First-principles data

compound	space group	case	method	volume [Å³ per atom]	expt.
Ga<sub>6</sub>SSe<sub>5</sub>	P3m1	1.5 GPa	r2SCAN+D3(BJ)	23.0	-
In<sub>4</sub>S<sub>5</sub>Te	C2/m	-	DFT-r2SCAN	24.7	-
O<sub>3</sub>PbSn	R-3c	-	DFT-r2SCAN	13.5	O3PbSn (Fd-3m): volume 15.39 Å³/atom (diffraction)
Ag<sub>2</sub>AuBaZn	I4mm	-	PET-MAD-S 1.6 (machine-learned potential)	23.5	-